| Crystal | Space group | System | Theory | Remark | Result | measured |
|---|---|---|---|---|---|---|
| trigonal LaAl₂Ge₂ | No. 164 | -2% uniaxial strain along [0001] | PBEsol | - | basal-plane ρ_e-ph at 300 K 15.40 μΩ cm; phonon-limited resistivity along the c axis at 300 K 100.4 μΩ cm; electron-phonon coupling constant λ 0.335; mean free path l_e of conduction electrons at 300 K 8.492 nm | - |
| gamma-MoC | No. 187 | at 20 GPa | r²SCAN | - | basal-plane ρ_e-ph at 300 K 6.292 μΩ cm; phonon-limited resistivity along the c axis at 300 K 7.891 μΩ cm; electron-phonon coupling constant λ 0.172; mean free path l_e of conduction electrons at 300 K 26.98 nm | MoC (fcc, Fm-3m) at ambient pressure: resistivity 49 μΩ cm; MoC (hexagonal) at ambient pressure: resistivity 50 μΩ cm; MoC (phase not stated) at ambient pressure: electron–phonon coupling constant 0.67 |
| AlB2-type ZrB₂ | No. 191 | at 2.5 GPa | r²SCAN | - | basal-plane ρ_e-ph at 300 K 4.673 μΩ cm; phonon-limited resistivity along the c axis at 300 K 5.712 μΩ cm; electron-phonon coupling constant λ 0.125; mean free path l_e of conduction electrons at 300 K 48.87 nm | ZrB2 (P6/mmm) at ambient pressure: resistivity 9.2 μΩ cm (298 K), resistivity 9 μΩ cm |
| hcp Zn | - | +1.2% biaxial strain in the (0001) plane | PBEsol | - | basal-plane ρ_e-ph at 300 K 6.883 μΩ cm; phonon-limited resistivity along the c axis at 300 K 5.043 μΩ cm; electron-phonon coupling constant λ 0.418; mean free path l_e of conduction electrons at 300 K 16.09 nm | unstrained Zn (P63/mmc): resistivity 6.1 μΩ cm (single crystal, along c), electron–phonon coupling constant 0.38 (by McMillan's formula, from measured Tc with mu* = 0.13); unstrained Zn (hexagonal, P63/mmc): resistivity 5.91 μΩ cm (single crystal, in the basal plane, 293 K) |
| trigonal TaMoCO | No. 156 | on the lattice of TaMoCN | PBEsol | - | basal-plane ρ_e-ph at 300 K 51.34 μΩ cm; phonon-limited resistivity along the c axis at 300 K 153.4 μΩ cm; electron-phonon coupling constant λ 1.568; mean free path l_e of conduction electrons at 300 K 1.635 nm | - |
| kotulskite (PdTe) | - | - | PBEsol | - | basal-plane ρ_e-ph at 300 K 25.71 μΩ cm; phonon-limited resistivity along the c axis at 300 K 17.05 μΩ cm; mean free path l_e of conduction electrons at 300 K 5.452 nm | resistivity 61.7 μΩ cm (NiAs-type hexagonal, single crystal, 300 K, four-probe resistivity) |
| ScAuGe | P63mc | +0.5% biaxial strain in the (0001) plane | PBEsol | doubtful | basal-plane ρ_e-ph at 300 K 45.23 μΩ cm; phonon-limited resistivity along the c axis at 300 K 123.0 μΩ cm; electron-phonon coupling constant λ 0.220; mean free path l_e of conduction electrons at 300 K 41.11 nm | unstrained ScAuGe (P63mc): resistivity 60 μΩ cm (polycrystal, 300 K) |
| tetragonal AgAl₃ | No. 139 | - | r²SCAN | - | basal-plane ρ_e-ph at 300 K 5.789 μΩ cm; phonon-limited resistivity along the c axis at 300 K 6.339 μΩ cm; electron-phonon coupling constant λ 0.522; mean free path l_e of conduction electrons at 300 K 11.90 nm | - |
| Hf2Ge | I4/mcm | +1.5% biaxial strain in the (001) plane, other dimensions held | PBEsol | - | basal-plane ρ_e-ph at 300 K 41.10 μΩ cm; phonon-limited resistivity along the c axis at 300 K 15.44 μΩ cm; electron-phonon coupling constant λ 0.309; mean free path l_e of conduction electrons at 300 K 8.402 nm | unstrained Hf2Ge (I4/mcm): resistivity 40 μΩ cm (polycrystal, 293 K, four-probe) |
| hcp Lu | - | +1% uniaxial strain along [0001] | r²SCAN | - | basal-plane ρ_e-ph at 300 K 79.20 μΩ cm; phonon-limited resistivity along the c axis at 300 K 34.56 μΩ cm; electron-phonon coupling constant λ 0.688; mean free path l_e of conduction electrons at 300 K 2.165 nm | unstrained Lu (P63/mmc): resistivity 76.6 μΩ cm (in the basal plane, 295 K, handbook value), resistivity 34.7 μΩ cm (single crystal, along c, 298 K), electron–phonon coupling constant 0.31 |
| fluorite-type LaH₂ | No. 225 | -1% biaxial strain in the (001) plane | r²SCAN | - | basal-plane ρ_e-ph at 300 K 20.77 μΩ cm; phonon-limited resistivity along the c axis at 300 K 22.11 μΩ cm; electron-phonon coupling constant λ 0.258; mean free path l_e of conduction electrons at 300 K 8.237 nm | unstrained LaH2 (Fm-3m): resistivity 30 μΩ cm (295 K) |
| hexagonal Ru₃Ir | No. 187 | - | PBEsol | - | basal-plane ρ_e-ph at 300 K 7.067 μΩ cm; phonon-limited resistivity along the c axis at 300 K 8.208 μΩ cm; electron-phonon coupling constant λ 0.403; mean free path l_e of conduction electrons at 300 K 7.776 nm | - |